Computed values

## Cu2GeTeS2 (Cc)
DFT-r2SCAN results
energy of formation: -0.26 eV per atom

## CdIn2SnN4 (I-42m)
DFT-r2SCAN results
energy of formation: 0.02 eV per atom

## Ag3BiTe4 (P-1)
r²SCAN+rVV10 results
energy of formation: -0.09 eV per atom

## Pd2Ga (Pnma)
DFT-r2SCAN results
energy of formation: -0.65 eV per atom
observed: formation enthalpy = -193.2 kJ/mol (powder, direct synthesis calorimetry)

## CaNiSi2 (Cmcm)
DFT-r2SCAN results
energy of formation: -0.61 eV per atom

## La16Ga16O47Se (C2)
DFT-HSE06 results
energy of formation: -2.73 eV per atom

## SnSi2O6 (C2/c)
r²SCAN+rVV10 results
energy of formation: -2.63 eV per atom

## Nb2GeC MAX phase
DFT-r2SCAN results
energy of formation: -0.60 eV per atom

## Bi2NiO6 (P42/mnm)
HSEsol results
energy of formation: -0.94 eV per atom

## Zr2N (I41/amd)
DFT-r2SCAN results
energy of formation: -1.38 eV per atom

## LuSi (Cmcm)
DFT-r2SCAN results
energy of formation: -0.84 eV per atom

## Sn(PO4)F (Pnma)
DFT-r2SCAN results
energy of formation: -2.29 eV per atom

## Mg3Hg12TiS16 (I-43m)
r²SCAN+rVV10 results
energy of formation: -0.52 eV per atom

## La3CuSiS7 (P63)
r²SCAN+rVV10 results
energy of formation: -1.92 eV per atom

## SiTe (R3m)
DFT-r2SCAN results
energy of formation: 0.26 eV per atom

## Y2AlTe (Cmcm)
DFT-r2SCAN results
energy of formation: -1.06 eV per atom